First-principles data

We ran DFT (PBE) on LiGaS2 [P-3m1] (-3% biaxial strain in the (0001) plane) and found that its volume is 16 Å³ per atom. Measurements on unstrained LiGaS2 (Pna21) find a volume of 20.01 Å³/atom (diffraction).
We ran MACE-MPA-0 (machine-learned potential) on ZrRuSi [No. 189] (pressure: 3 GPa) and found that its volume is 16 Å³ per atom. In the lab, ZrRuSi (P-62m) at ambient pressure shows a volume of 15.78 Å³/atom (diffraction).
When Sr2H2ClBr [P4mm] (at 4 GPa) is calculated with DFT (PBEsol), the volume is 18 Å³ per atom.
When YInGa2O6 [No. 164] is calculated with vdW-DF, the volume is 13 Å³ per atom.
When MoNiSi [No. 216] is calculated with DFT (PBE), the volume is 15 Å³ per atom.
When VW4C5 [P-6m2] is calculated with DFT (PBEsol), the volume is 10 Å³ per atom.
When tetragonal zirconium oxide sulfide [No. 129] (+1.5% (001) biaxial strain) is calculated with PET-OMat-S (machine-learned potential), the volume is 14 Å³ per atom. In the lab, unstrained ZrOS (P213) shows a volume of 15.40 Å³/atom (diffraction).
We ran PET-OMat-S (machine-learned potential) on VNbO4 [P-4m2] and found that its volume is 10 Å³ per atom.
We ran PET-MAD-S 1.6 (machine-learned potential) on CsGeFI2 [Pm] and found that its volume is 40 Å³ per atom.
We ran DFT (PBEsol) on AlAsO4 [I-4] and found that its volume is 17 Å³ per atom. When AlAsO4 (P3121) is measured, the volume is 13.63 Å³/atom (293 K, diffraction).
When GeSi5N8 [I-4] (+2% biaxial strain in the (110) plane) is calculated with SevenNet-l3i5+D3(BJ) (machine-learned potential), the volume is 10 Å³ per atom.
We ran SevenNet-0 (machine-learned potential) on TiGeO4 [No. 30] and found that its volume is 10 Å³ per atom.
When molybdenum monophosphide [No. 187] is calculated with r2SCAN meta-GGA, the volume is 14 Å³ per atom. Experiment gives it a volume of 14.35 Å³/atom (diffraction).
We ran MACE-MPA-0 (machine-learned potential) on InBNSb [No. 156] and found that its volume is 19 Å³ per atom.
We ran DFT (PBE) on rock salt calcium sulphide (ε_[001] = -1%, uniaxial) and found that its volume is 23 Å³ per atom. Experimentally, unstrained CaS (Fm-3m) has a volume of 23.03 Å³/atom (diffraction).
We ran DFT (PBE) on TaSiCSn [Pmm2] (at 10 GPa) and found that its volume is 16 Å³ per atom.
We ran vdW-DF-cx on LiFeS2 [No. 164] and found that its volume is 14 Å³ per atom.
We ran DFT (PBE) on YPtZn [I4mm] and found that its volume is 20 Å³ per atom.
We ran rigid-ion Morse (force field) on ZrSi2O6 [No. 21] (ε_[010] = -1%, uniaxial) and found that its volume is 18 Å³ per atom.
When Al2PAs [No. 160] is calculated with PET-MAD-S 1.6+D3(BJ) (machine-learned potential), the volume is 21 Å³ per atom.
When rock salt lithium chloride [No. 225] (+2% (110) biaxial strain) is calculated with DFT (PBEsol), the volume is 17 Å³ per atom. As measured, unstrained LiCl (Fm-3m) has a volume of 17.00 Å³/atom (diffraction).
When Mg4As2S [No. 123] is calculated with DFT (PBE), the volume is 22 Å³ per atom.
We ran r2SCAN meta-GGA on α-cristobalite-like carbon dioxide (-1.2% (001) biaxial strain) and found that its volume is 7 Å³ per atom. Experiment gives unstrained CO2 (Pa-3) a volume of 14.82 Å³/atom (150 K, diffraction).
We ran PET-OMat-S (machine-learned potential) on MgNiCr4O8 [No. 216] and found that its volume is 11 Å³ per atom.
When Zn3STe2 [No. 8] is calculated with DFT (PBE), the volume is 26 Å³ per atom.
We ran DFT (PBE) on Li4BaN2 [No. 141] and found that its volume is 15 Å³ per atom.
We ran SevenNet-l3i5 (machine-learned potential) on ScCoTe [No. 215] and found that its volume is 20 Å³ per atom.
We ran r2SCAN meta-GGA on Cu2CoSiS4 [I-42m] (+1.6% biaxial strain in the (001) plane) and found that its volume is 18 Å³ per atom. As measured, unstrained Cu2CoSiS4 (I-42m) has a volume of 17.87 Å³/atom (diffraction).
When hcp copper [No. 194] (-2% (0001) biaxial strain) is calculated with EAM (force field), the volume is 11 Å³ per atom. Experimentally, unstrained Cu (Fm-3m) has a volume of 11.83 Å³/atom (diffraction).
When Ta2NbWO8 [No. 12] is calculated with PET-OMat-S (machine-learned potential), the volume is 12 Å³ per atom.
We ran PET-OMAD-S (machine-learned potential) on ScGaN2 [No. 5] and found that its volume is 10 Å³ per atom.
We ran revPBE on HfTiSi4 [No. 38] (ε_[100] = +1.5%, uniaxial) and found that its volume is 16 Å³ per atom.